First-principles data

Formula; Space group; Case; Theory; Remark; Result; lab value
tetragonal In5RhEr; #123; -; r²SCAN; -; magnetic moment per atom 0.4 μB/atom; -
monoclinic Sn8S5SeTe2; #10; -; DFT-LDA; -; calculated band gap Eg 0.0 eV; -
cubic AlCr4W; #216; -; DFT-LDA; -; electronic DOS in a window of about ±0.2 eV centered on the Fermi energy 0.624 states/eV per atom; -
rhombohedral Zr6Ag7F31; #148; -; GW (G0W0 from r2SCAN); -; calculated min. direct gap 5.861 eV; -
rock-salt cobalt(II) oxide; -; +1.6% biaxial strain in the (110) plane; GGA-PBEsol; not the ground state; atomic volume 9 Å^3/atom; unstrained CoO (Fm-3m): volume 9.71 Å³/atom (diffraction)
SnGeBi4Se8; -; sheet, +1% biaxial strain in its plane; HSE06+D3(BJ); doubtful: the run may have ended in a false, metastable or unconverged electronic or spin state; ionization potential 6.0 eV; -
rhombohedral graphite (carbon); -; -1% uniaxial strain along [0001]; WC; -; calculated band gap Eg 0.0 eV; unstrained C (diamond, Fd-3m): band gap 5.5 eV (bulk)
tetragonal V2ZnO4; -; +3% biaxial strain in the (100) plane, other dimensions held; r²SCAN; -; "electronic DOS in a window of about ±0.4 eV centered on the Fermi energy 0.430 states/eV per atom; max. atomic spin moment ms 1.778 μ_B"; unstrained V2ZnO4 (I41/amd): ordered moment 0.65 μB (for V, 1.8 K, neutron powder diffraction)
monoclinic Co8Fe2Nb; #12; +5.4% shear strain between [010] and [100]; r²SCAN; -; "electronic DOS in a window of about ±0.4 eV centered on the Fermi energy 0.849 states/eV per atom; spin polarization near EF -48.92 %; max. atomic spin moment ms 2.791 μ_B"; -
AuGaClBr3; P1; -; PET-OMAD-S (machine-learned potential); without LO-TO splitting; ω_max(Γ) 385 cm^-1; -
tetragonal InZn2SrGe; #107; on the lattice of SrMg2InGe; BEEF-vdW; -; electronic DOS in a window of about ±0.2 eV centered on the Fermi energy 0.244 states/eV per atom; -
hexagonal Na3Ba3Sb2Bi; #189; +1.2% shear strain between [11-20] and [0001]; HSE; -; calculated band gap Eg 1.3 eV; -
rhombohedral ZrBaN2; #166; -; HSE; -; "VRH shear modulus G 97.45 GPa; Young's modulus (Voigt–Reuss–Hill average) 240.9 GPa; elastic constant C11 284.9 GPa; elastic constant C12 83.43 GPa; elastic constant C13 66.76 GPa; elastic constant C33 372.3 GPa"; -
Mg2PbCl6; P-31m; +3% biaxial strain in the (0001) plane; r²SCAN; -; atomic volume 26 Å^3/atom; -
Cu2B2S2TeSe; C2; -; r2SCAN+SOC; -; atomic volume 16 Å^3/atom; -
monoclinic SnIn2ZnN4; #6; -; r²SCAN; -; atomic volume 15 Å^3/atom; -